DFT results

Bi6Y5La(010) (C2/m), 20.0 Å film by r²SCAN -> calculated band gap 0.00 eV
W2VGeSi5(110) (I4mm), 6.8 Å film by r²SCAN -> calculated band gap 0.00 eV
Zr2N2O (C2/m), (100) surface, 15.6 Å film by HSE -> calculated band gap 2.16 eV
CuWTa2(110) (P4/mmm), 4.6 Å film by GGA-PBEsol -> calculated band gap 0.00 eV
CaVAs2O8 (C2/m) by PBEsol+DMFT -> calculated band gap 0.52 eV
Mo2WTa2S10 (Cm), free-standing 2D crystal, 1 layer by rVV10 -> calculated band gap 0.00 eV
tritin tetraoxide (Sn3O4) (P21/c) by r2SCAN+rVV10 -> calculated band gap 2.11 eV [measured: Sn3O4 (P21/c): band gap = 2.61 eV (nanostructure, diffuse reflectance)]
Ni2PdTi3(110) (P4/mmm), 7.9 Å film by HSEsol -> calculated band gap 0.00 eV